HSEsol predicts that RbCOF3 (rubidium trifluoromethoxide) (P2_1/c) has a calculated widest band gap in the vicinity of the Fermi level of 8.327 eV and a calculated ε(lowest unoccupied) − ε(highest occupied) of 8.327 eV.

DFT (PBEsol) predicts that manganese substituting for silver (Mn_Ag) in KAgO (I4/mmm) (1 in 12) has a calculated widest band gap in the vicinity of the Fermi level of 0.655 eV and a calculated ε(lowest unoccupied) − ε(highest occupied) of 0.655 eV.

optB86b-vdW gives indium substituting for germanium (In_Ge) in phenacite-type germanium nitride (1 in 12) (remark: doubtful: the moment doesn't fit the electron count, so bands are partly filled on this k-mesh) a calculated widest band gap in the vicinity of the Fermi level of 1.653 eV and a calculated ε(lowest unoccupied) − ε(highest occupied) of 0.000 eV.

hybrid DFT (HSE06) predicts that a neutral tellurium-site vacancy (V_Te) (site 2 of 6) in a sheet of ScBiSb2Te6 (20-atom cell) has a calculated widest band gap in the vicinity of the Fermi level of 0.406 eV and a calculated ε(lowest unoccupied) − ε(highest occupied) of 0.406 eV.

HSE06@PBE gives a neutral phosphorus-on-aluminum antisite defect (P_Al) (next to 2 As, 1 P and 1 Sb) in Al4PAs2Sb (Pmm2) (32-atom cell) a calculated widest band gap in the vicinity of the Fermi level of 0.512 eV and a calculated ε(lowest unoccupied) − ε(highest occupied) of 0.512 eV.

DFT (PBEsol) predicts that Al5Sb4Bi (I-4m2) has a calculated widest band gap in the vicinity of the Fermi level of 0.824 eV and a calculated ε(lowest unoccupied) − ε(highest occupied) of 0.824 eV.

HSE06+D3(BJ) gives Zn4S3Se (Amm2) a calculated widest band gap in the vicinity of the Fermi level of 2.970 eV and a calculated ε(lowest unoccupied) − ε(highest occupied) of 2.970 eV.

HSE06@PBE predicts that a neutral tungsten-on-molybdenum antisite defect (W_Mo) (site 1 of 3) in WMo3S8 (Pmm2) (24-atom cell) has a calculated widest band gap in the vicinity of the Fermi level of 1.371 eV and a calculated ε(lowest unoccupied) − ε(highest occupied) of 1.371 eV.

DFT (PBE) gives indium substituting for zinc (In_Zn) in Zn4SnSiO8 (I-4) (1 in 8) a calculated widest band gap in the vicinity of the Fermi level of 1.478 eV and a calculated ε(lowest unoccupied) − ε(highest occupied) of 0.000 eV.

HSE06@PBE predicts that In substituting for Al in Ga3AlO6 (R3) (1 in 4) has a calculated widest band gap in the vicinity of the Fermi level of 4.226 eV and a calculated ε(lowest unoccupied) − ε(highest occupied) of 4.226 eV. Experimentally, Al0.5Ga1.5O3 (alloy, monoclinic beta, C2/m) has a band gap of 5.15 eV (film, XPS energy loss onset).

hybrid DFT (HSE06) gives bismuth substituting for zirconium (Bi_Zr) (site 2 of 2) in Zr3SiO8 (Cmmm) (1 in 6) a calculated widest band gap in the vicinity of the Fermi level of 2.540 eV and a calculated ε(lowest unoccupied) − ε(highest occupied) of 0.000 eV.

GFN1-xTB (tight binding) predicts that a neutral boron-on-phosphorus antisite defect (B_P) in c-boron phosphide (54-atom cell) has a calculated widest band gap in the vicinity of the Fermi level of 2.002 eV and a calculated ε(lowest unoccupied) − ε(highest occupied) of 0.000 eV. Experimentally, undoped BP (F-43m) has a band gap of 2.0 eV (298 K).

DFT (LDA) gives tantalum substituting for titanium (Ta_Ti) in TiSn2S6 (P-3m1) (1 in 4) a calculated widest band gap in the vicinity of the Fermi level of 0.281 eV and a calculated ε(lowest unoccupied) − ε(highest occupied) of 0.000 eV.

WC gives antimony substituting for germanium (Sb_Ge) (site 1 of 2) in Ge5SiN8 (I-4) (1 in 10) (remark: doubtful: the moment doesn't fit the electron count, so bands are partly filled on this k-mesh) a calculated widest band gap in the vicinity of the Fermi level of 1.130 eV and a calculated ε(lowest unoccupied) − ε(highest occupied) of 0.000 eV.

DFT (PBE) gives HfTi2O6 (C2) a calculated widest band gap in the vicinity of the Fermi level of 3.708 eV and a calculated ε(lowest unoccupied) − ε(highest occupied) of 3.708 eV.

DFT (PBE) gives Ge5Si3 (P3m1) a calculated widest band gap in the vicinity of the Fermi level of 0.352 eV and a calculated ε(lowest unoccupied) − ε(highest occupied) of 0.352 eV.

DFT (r2SCAN) predicts that a neutral Al-on-Sb antisite in Al3As2Sb (Cm) (30-atom cell) has a calculated widest band gap in the vicinity of the Fermi level of 0.350 eV and a calculated ε(lowest unoccupied) − ε(highest occupied) of 0.262 eV.

DFT (LDA) gives Na2AgSb (Cmcm) a calculated widest band gap in the vicinity of the Fermi level of 0.580 eV and a calculated ε(lowest unoccupied) − ε(highest occupied) of 0.580 eV.

HSEsol predicts that a neutral scandium-site vacancy (V_Sc) (site 2 of 2) in GaSc3O6 (R-3) (40-atom cell) has a calculated widest band gap in the vicinity of the Fermi level of 3.808 eV, a calculated ε(lowest unoccupied) − ε(highest occupied) of 1.691 eV, a net magnetic moment of the simulation cell (spin only) of 3 Bohr magnetons and a highest spin moment of any atom of 0.736 Bohr magnetons.

hybrid DFT (HSE06) predicts that tin substituting for aluminum (Sn_Al) in AlN (aluminum nitride) (Fm-3m) (1 in 16) (remark: doubtful: the moment doesn't fit the electron count, so bands are partly filled on this k-mesh) has a calculated widest band gap in the vicinity of the Fermi level of 3.156 eV, a calculated ε(lowest unoccupied) − ε(highest occupied) of 0.000 eV, a net magnetic moment of the simulation cell (spin only) of 0.750 Bohr magnetons and a highest spin moment of any atom of 0.324 Bohr magnetons. Experiment gives undoped AlN (wurtzite, P63mc) a band gap of 6.0 eV (300 K).

HSEsol gives aluminum substituting for tin (Al_Sn) (site 2 of 3) in Ge2Sn3SiN8 (Pm) (1 in 6) a calculated widest band gap in the vicinity of the Fermi level of 1.744 eV, a calculated ε(lowest unoccupied) − ε(highest occupied) of 0.000 eV and a highest spin moment of any atom of 0.205 Bohr magnetons.

DFT (PBE) predicts that N substituting for O (site 2 of 3) in MgZn2O3 (Cmc21) (16.7% N) (remark: doubtful: the moment doesn't fit the electron count, so bands are partly filled on this k-mesh) has a calculated widest band gap in the vicinity of the Fermi level of 0.771 eV and a calculated ε(lowest unoccupied) − ε(highest occupied) of 0.000 eV. When MgZn2O3 (alloy, P63mc) is measured, the band gap is 3.99 eV (film, optical transmission).

hybrid DFT (HSE06) gives phosphorus substituting for selenium (P_Se) (site 4 of 5) in a sheet of Sn3SSe5 (1 in 15) a calculated widest band gap in the vicinity of the Fermi level of 0.931 eV, a calculated ε(lowest unoccupied) − ε(highest occupied) of 0.278 eV and a highest spin moment of any atom of 0.195 Bohr magnetons.

DFT (PBEsol) gives lead substituting for barium (Pb_Ba) (site 3 of 3) in Ba4Nb2O9 (P6_3/m) (1 in 8) a calculated widest band gap in the vicinity of the Fermi level of 3.019 eV and a calculated ε(lowest unoccupied) − ε(highest occupied) of 3.019 eV.